Calculated properties

Calculations on Zn5GaAg in P4/mmm with r2SCAN (remark: doubtful) yield an electronic DOS in a window of about ±0.2 eV centered on the Fermi energy of 0.286 states/eV per atom.
Calculations on Ba3As3P3N8O6 in P1 with r2SCAN (remark: doubtful) yield a hole effective mass (harmonic mean over directions) of 1.760 m₀.
Calculations on PdRb2F5 in P4/mmm with r2SCAN (remark: without LO-TO splitting) yield a maximum zone-center phonon frequency (no LO-TO splitting) of 537 cm-1.
Calculations on WSnS2Se2 in P-6m2 with LDA yield an atomic volume of 20 Å^3/atom.
Calculations on VHf3C2Si2 in P3m1 with r²SCAN+rVV10 yield a formation energy from the elements of -0.8 eV atom⁻¹.
With PBEsol, we obtain for Bi2O3 in R-3c an atomic volume of 16 Å^3/atom. In experiments on Bi2O3 (P-421c), the volume is 16.91 Å³/atom (diffraction).
Calculations on As2SSe2 in C2/m with r²SCAN+D3(BJ) yield a highest Γ-point phonon frequency of the simulation cell of 269.5 cm-1.
With SevenNet-l3i5 (machine-learned potential), we obtain for V4GaPb in P4/mmm a formation energy from the elements of 0.0 eV atom⁻¹.
With PBEsol+SOC, we obtain for FeRuRhGe in F-43m a net magnetic moment μ of 1.1 μB/atom.
With PBEsol, we obtain for Zr2OS in P63/mmc a resistivity ρ at 300 K of 68 μΩ·cm.
Calculations on SiSSe in Cc with r2SCAN yield a highest Γ-point phonon frequency of the simulation cell of 522.2 cm-1.
With MACE-MPA-0 (machine-learned potential), we obtain for Sc3Bi2Se in Immm an atomic volume of 25 Å^3/atom.